{"compound": "VPO₄F", "space_group": "C2/c, No. 15", "system": "neutral vanadium vacancy (Vac_V), supercell of 28 atoms", "method": "r²SCAN", "total spin moment m_s of the cell [μ_B]": 1, "max. atomic spin moment m_s [μ_B]": 0.274}
{"compound": "reidite (zirconium silicate)", "space_group": "I4₁/a, No. 88", "system": "substitutional carbon on the oxygen site (C_O), 1 out of 16", "method": "r²SCAN", "calculated widest DOS gap near the Fermi level E_F [eV]": 1.300, "calculated energy gap between occupied and unoccupied states [eV]": 1.300, "observed": "undoped ZrSiO4 (body-centred tetragonal, I41/amd): band gap 6.5 eV (approximate experimental value)"}
{"compound": "Co-åkermanite (Ca₂CoSi₂O₇)", "method": "r2SCAN+rVV10", "max. atomic spin moment m_s [μ_B]": 2.526, "observed": "ordered moment 3.1 μB (for Co, give or take 0.2, at 2 K, by neutron diffraction, on a single crystal)"}
{"compound": "Si6C5Ge", "space_group": "C222", "system": "neutral Si vacancy (3-fold site), 48-atom cell", "method": "evGW@r2SCAN", "calculated widest DOS gap near the Fermi level E_F [eV]": 1.186, "calculated energy gap between occupied and unoccupied states [eV]": 1.186}
{"compound": "ordered ZnS₀.₃₇₅Se₀.₂₅Te₀.₃₇₅", "space_group": "Pm, No. 6", "system": "substitutional phosphorus on the selenium site (P_Se) (site 2 of 2), 1 out of 4", "method": "r²SCAN", "cell length a [Å]": 7.038, "lattice parameter b [Å]": 3.997, "c [Å]": 13.46, "average nearest-neighbor distance at the 4-coordinate dopant site [Å]": 2.311, "atomic volume change ΔΩ/Ω_0 [%]": -1.030}
{"compound": "Zr₂Ni₂Li", "space_group": "P4/mbm, No. 127", "method": "r2SCAN+rVV10", "remark": "doubtful: it includes the strain energy of another functional's geometry", "formation energy per atom [eV atom⁻¹]": -0.25}
{"compound": "SrTa₂O₆ (strontium metatantalate)", "space_group": "P3̄1m, No. 162", "system": "(112̄0) slab, film 10.6 angstroms in thickness", "method": "GGA-PBEsol", "calculated direct band gap [eV]": 4.207, "observed": "bulk SrTa2O6 (orthorhombic, Pnma): band gap 4.4 eV"}
{"compound": "Mg2PbS3", "space_group": "P-3m1", "method": "HSE", "formation energy per atom [eV atom⁻¹]": -1.19}